First-principles data

Compound & Symmetry & System & Method & Remark & Net moment [μB per atom] & experiment \\
\hline
FeCs2F5 & No. 123 & - & DFT-LDA & - & 0.00 & - \\
Fe2Pd9Bi & I4/mmm & at 10 GPa & DFT (PBEsol) & not the ground state & 0.73 & - \\
β-MnB & - & 90-degree spiral spin configuration & DFT (PBEsol) & - & 0.00 & MnB (orthorhombic FeB-type, Pnma): saturation moment per atom 0.915 μB (ceramic, 5 K, SQUID magnetic hysteresis) \\
Ti2VSi2C5 & No. 156 & +1.5% equibiaxial strain in (11-20) & r2SCAN meta-GGA & - & 0.09 & - \\